Computed values

compound & symmetry & case & experiment & method & result \\
\hline
Cd$_{3}$HgSe$_{8}$Zn$_{4}$ & R3m & - & - & LDA & hole conductivity effective mass (directional harmonic mean) 0.134 m0; ΔH$_{mix}$ relative to CdZnSe$_{2}$ (R3m) and HgZnSe$_{2}$ (R3m) -1.438 meV atom⁻¹ \\
gamma-indium monoselenide & R3m & 2D sheet, 1-layer slab & InSe (layered, R3m): electron affinity = 4.45 eV (few layers) & LDA & CBM depth below vacuum 4.50 eV \\